DFT results

GGA-PBEsol gives W substituting for Ta in α-Ta2C (P-3m1) (1 in 18) a ΔE_sub of 0.7 eV.
GGA-PBEsol gives an arsenic dopant on an oxygen site in hafnon (HfSiO4) (1/24 substitution) (remark: doubtful: it includes the strain energy of another functional's geometry) a ΔE_sub of 9.8 eV.
GGA-PBE gives YAl4GaN6 (C2) a conduction-band effective mass of 0.29 m0.
RPBE predicts that MnLi2Na4Cl8 (I4/mmm, tetragonal) has a highest spin magnetic moment among all atomic sites of 4.370 μ_B.
GGA-PBE predicts that the Ni2PI(010) surface (Cm, monoclinic) (d_slab = 3.7 Å) has a density of states within about 0.2 eV of the Fermi energy of 0.445 states/eV per atom.
r²SCAN gives Al6As2PSb3 (Cm) a volume per atom of 26 Å³/atom.
PBE+D3(BJ) predicts that Bi2As2Se3Te3 (Cm, monoclinic) has a cell length a of 7.088 angstrom, a unit cell dimension b of 4.089 angstrom, a lattice parameter c of 19.12 angstrom, a calculated density of 7.171 g/cm3, an average nearest-neighbor distance of 2.880 angstrom and a mean interatomic distance between arsenic and its 6 nearest neighbouring atoms of 2.852 angstrom.
When Tl3AsS3 (R3m) is measured, a = 9.571, c = 6.989 Å (single crystal, single-crystal diffraction) and the density is 7.18 g/cm³ (ellisite, calculated from X-ray cell). GGA-PBE gives ellisite (Tl3AsS3) a cell length a of 9.871 angstrom, a lattice parameter c of 7.253 angstrom, a calculated density of 6.383 g/cm3, an average nearest-neighbor distance of 2.617 angstrom and a mean interatomic distance between arsenic and its 3 nearest neighbouring atoms of 2.284 angstrom.
In the lab, ZrO2 (monoclinic, P21/c) shows a mean surface energy of 1.9 J/m² (surface enthalpy, derived from calorimetric data). GGA-PBE predicts that the (001) surface of monoclinic ZrO2 (P21/c) (5.2 Å film) (remark: doubtful: it includes the strain energy of another functional's geometry) has a γ_surf of 1.0 J/m^2.
GGA-PBE predicts that a boron dopant on a silicon site (site 2 of 5) in Ge7Si5 (P3m1, trigonal) (1/15 substitution) has a calculated widest DOS gap near the Fermi level EF of 0.375 eV and a calculated energy separation between the highest filled and lowest empty states of 0.000 eV.
PET-OMAD-S (machine-learned potential) gives the CuPt-ordered GaAlAs2(11-20) surface (d_slab = 8.0 Å) a γ_surf of 0.7 J/m^2.
r²SCAN gives ZrHfO2STe (P2_1, monoclinic) (remark: doubtful: it includes the strain energy of another functional's geometry) an enthalpy of mixing ΔH_mix from the P21 end members Zr2O2STe and Hf2O2STe of 0.471 meV/atom.
GGA-PBE gives LiMgN (Imm2, orthorhombic) (at a (110) biaxial strain of -2.4%) a cell length a of 3.450 angstrom, a unit cell dimension b of 3.577 angstrom and a lattice parameter c of 4.879 angstrom.
PET-OMat-S (machine-learned potential) predicts that Y2Sc4InGaN8 (Fmm2) has a G_VRH of 95.05 GPa, an E_VRH of 237.4 GPa, a highest zone-center phonon frequency of the computed cell of 605.3 cm-1, an enthalpy of mixing ΔH_mix from the Pmm2 end members YSc2InN4 and YSc2GaN4 of -2.868 meV/atom, a Poisson's ratio (Hill) of 0.249 and a vL (polycrystal) of 7.224 km s⁻¹.
GGA-PBEsol gives a neutral germanium-on-silicon antisite defect (site 4 of 9) in Si9Ge3N16 (P1, triclinic) (simulation box of 28 atoms) an average outward relaxation of the first-neighbor shell around the defect of 0.079 angstrom and a greatest distance moved by any host atom of 0.092 angstrom.
r²SCAN gives the tetragonal HfO2(100) surface (d_slab = 7.1 Å) an IP of 6.1 eV.
HSE06@PBE predicts that InGaSe2 (Pmn21) has a calculated band gap of 1.1 eV.
PBE0 predicts that Mo substituting for Sb in NaLiSbNbO6 (R3) (1 in 4) (remark: doubtful) has a calculated widest DOS gap near the Fermi level EF of 2.332 eV.
GGA-PBEsol gives the (11-20) surface of ZnSnAsSb (R3m) (8.5 Å film) an average nearest-neighbor distance of 2.542 angstrom, a slab thickness between the outermost nuclei of 7.115 angstrom and a separation of the closest pair of atoms of 2.406 angstrom.
GGA-PBEsol gives a neutral Fe vacancy in epsilon-FeSi (P213) (32-atom cell) a total spin moment ms of the cell of 2 μ_B and a highest spin magnetic moment among all atomic sites of 0.544 μ_B.
GGA-PBE gives the (10-10) surface of ZrSiC2 (P63mc) (8.5 Å film) (remark: doubtful: it includes the strain energy of another functional's geometry) a γ_surf of 1.2 J/m^2.
r²SCAN gives an aluminum dopant on a silicon site in Mo3Si (Fm-3m, cubic) (1/8 substitution) a density of states within about 0.4 eV of the Fermi energy of 0.694 states/eV per atom.
GGA-PBEsol predicts that a neutral vacancy on the selenium sublattice (site 1 of 5) in TeSe5 (P1, triclinic) (simulation box of 30 atoms) has an average outward relaxation of the first-neighbor shell around the defect of 0.046 angstrom and a greatest distance moved by any host atom of 0.413 angstrom.
Experimentally, bulk SnS (Pnma) has a band gap of 1.08 eV (300 K, optical absorption). PBE0@PBE gives the SnS(010) surface (Pnma, orthorhombic) (d_slab = 4.0 Å) a calculated band gap of 2.5 eV.
PBE+D3(BJ) gives a neutral Se vacancy (site 4 of 7) in Ga8Se7S (P3m1) (48-atom cell, from the pure elements) an E_f of 2.8 eV.
MACE-MPA-0 (machine-learned potential) gives the (11-20) surface of LaTiTaO6 (P312) (10.5 Å film) a γ_surf of 0.9 J/m^2.
LDA predicts that the (110) surface of B2 CoFe (Pm-3m) (7.9 Å film) has a work function Φ of 4.9 eV.
PBE+D3(BJ) gives a two-dimensional structure of BiAgAsCl (R3m, rhombohedral) (1L) (remark: doubtful) an IP of 4.0 eV.
GGA-PBEsol gives a slab cut parallel to the (110) plane of PtFe (thickness ≈ 11 Å, indexed as {100} in the underlying cubic cell) a cell length a of 3.721 angstrom, a unit cell dimension b of 3.794 angstrom, an average nearest-neighbor distance of 2.619 angstrom and a thickness between the outermost atoms of 9.430 angstrom.
GGA-PBE gives Cu2AgCo2 (C2/m, monoclinic) a magnetization M of 0.7 μ_B/atom.
r²SCAN gives a slab cut parallel to the (101) plane of Mn2BaP2 (roughly 11 angstroms thick) a density of states within about 0.2 eV of the Fermi energy of 0.491 states/eV per atom, a degree of spin polarisation around EF of -7.64 % and a highest spin magnetic moment among all atomic sites of 3.024 μ_B.
BLYP gives AlGaTi2 (Pmmm, orthorhombic) a density of states within about 0.4 eV of the Fermi energy of 0.812 states/eV per atom.